monoclinic zirconium dioxide [P2₁/c, #14], (001) slab, 10.4 Å thick film / DFT (LDA) / electron affinity (EA): 4.1 eV [measured: ZrO2 (phase not stated): electron affinity = 2.5 eV]
6R-tantalum(IV) sulfide [R3m, #160], neutral vacant Ta site (site 1 of 2), supercell of 24 atoms, under sulfur-rich conditions / vdW-DF (remark: doubtful: it includes the strain energy of another functional's geometry) / formation enthalpy: 0.3 eV
TiCrSb2, (10-10) film, about 14 Å thick / DFT (LDA) / electronic density of states near the Fermi level (within about 0.2 eV): 0.642 states/eV per atom / spin polarization around the Fermi energy: 9.63 % / largest atomic spin magnetic moment: 2.743 μB
CuAg₃Br₄ [P4̄3m, #215] / DFT-PBE / reciprocal of the direction-averaged inverse hole effective mass: 0.643 m0 / VRH shear modulus G: 5.81 GPa / E_Hill: 16.42 GPa / ω_max(Γ) of the simulation cell: 138.6 cm-1 / formation energy referenced to the F4̄3m phases of AgBr and CuBr: 2.737 meV per atom / Voigt-Reuss-Hill Poisson ratio ν_VRH: 0.412
NbMoN₂ [P3m1, #156], (112̄0) slab, 7.3 Å thick film / DFT-PBE / WF: 3.9 eV
FeB-type TiSi [Pnma], (100) surface, 16.3 Å film / DFT (LDA) / electronic density of states near the Fermi level (within about 0.2 eV): 0.533 states/eV per atom
MnFeNi6 [Fm-3m] / DFT-PBEsol / lattice parameter a: 6.997 Å
cubic rhenium trioxide, substitutional Ta impurity at the Re site, 11.1% Ta doping / DFT-r2SCAN (remark: doubtful: the k-mesh, or the interpolation on it, may be too coarse) / electronic density of states near the Fermi level (within about 0.4 eV): 0.228 states/eV per atom
4H-germanium, neutral Ge vacancy (site 1 of 2), pure-element reservoirs, 32-atom supercell / DFT-r2SCAN (remark: doubtful) / formation enthalpy: 2.5 eV
BiSb₃Se₃Te₃ [Cm, #8], two-dimensional (2D) nanosheet, number of layers: 1 / PBE+D3(BJ) (remark: doubtful) / ionization energy: 5.5 eV
Sn₂S₃Te [R3̄m, #166] / DFT-PBEsol / compression modulus: 37 GPa
PdNiGe [P4/nmm, #129], (001) slab, 6.3 Å thick film / WC / electronic density of states near the Fermi level (within about 0.2 eV): 0.135 states/eV per atom
Cs₂PbO₃ [Cmc2₁, #36] / DFT-PBEsol / lattice parameter a: 11.32 Å / lattice parameter b: 7.721 Å / unit-cell edge length c: 6.088 Å [measured: a = 11.32, b = 7.84, c = 6.05 Å (on the paper's own axes)]
MnP-type PdSn, (001) slab, 6.3 Å thick film / r2SCAN+SOC / electronic density of states near the Fermi level (within about 0.2 eV): 0.497 states/eV per atom
bismuth(III) phosphate (BiPO₄) [Cmcm, #63], (001) slab, 10.8 Å thick film / WC / calculated min. direct gap: 3.850 eV
Ge₂SeTe [Cm, #8] / DFT-r2SCAN / calculated largest energy gap near the Fermi level: 0.382 eV / calculated E_gap (HOMO-LUMO): 0.382 eV
CdHgBr₄ [P4̄m2, #115], substitutional Te impurity at the Br site (next to 2 Hg), +0.75% biaxial strain in the (001) plane, 1/16 doping / PBE+D3(BJ) / energy of substitution: 1.7 eV
MoWSe₄ [P6̄m2, #187], neutral vacant W site, pure-element reservoirs, 24-atom supercell / DFT (LDA) (remark: doubtful: it includes the strain energy of another functional's geometry) / formation enthalpy: 5.0 eV
InGa₂N₃ [P3m1, #156], substitutional Fe impurity at the Ga site (site 2 of 2), 1 out of 8 / DFT-r2SCAN / net μ_spin per cell: 5 μB / largest atomic spin magnetic moment: 3.872 μB
vacancy-ordered double perovskite cesium hexachloroplumbate(IV), (110) slab, 7.6 Å thick film / DFT-PBE / ionization energy: 7.3 eV
PdSeS [P2₁/c, #14], substitutional Br impurity at the Se site, 1 out of 8 / DFT-PBE (remark: doubtful: it relaxed to a cell whose proportions differ from the given one's by over 8%) / energy of substitution: 0.3 eV
4H-strontium manganite / r2SCANh (remark: not the ground state) / largest atomic spin magnetic moment: 2.890 μB [measured: SrMnO3 (cubic, Pm-3m): ordered moment = 2.6 μB (for Mn, 77 K)]
LiCaMg2 [P4/mmm] / DFT-PBEsol / compression modulus: 27 GPa
CdI2-type H₂ZnO₂, two-dimensional (2D) nanosheet, number of layers: 1 / revPBE+D3(BJ) / ionization energy: 3.6 eV